With r2SCAN+rVV10, we obtain for a (10-1)-oriented AlLi<sub>5</sub>O<sub>8</sub>Si<sub>2</sub> surface in C2 an electron affinity (semilocal DFT) of 1.71 eV and a semilocal ionization energy of 7.17 eV.

With r2SCAN+rVV10, we obtain for a (001)-oriented α-F<sub>4</sub>PbSn surface in P4/nmm (remark: the crystal distorts in a learned potential) an electron affinity (semilocal DFT) of 2.32 eV and a semilocal ionization energy of 6.06 eV.

Experiment gives the (110) surface of SeZn (F-43m) an electron affinity of 4.12 eV ((110) face, photoemission ionisation energy minus band gap) and an ionisation energy of 6.82 eV ((110) face). With r2SCAN+rVV10, we obtain for a (110)-oriented zinc-blende SeZn surface in F-43m an electron affinity (semilocal DFT) of 4.06 eV and a semilocal ionization energy of 5.93 eV.

With r2SCAN+rVV10, we obtain for the (110) surface of Ta2Ni3Se8 in Pbam an electron affinity (semilocal DFT) of 4.84 eV and a semilocal ionization energy of 5.30 eV.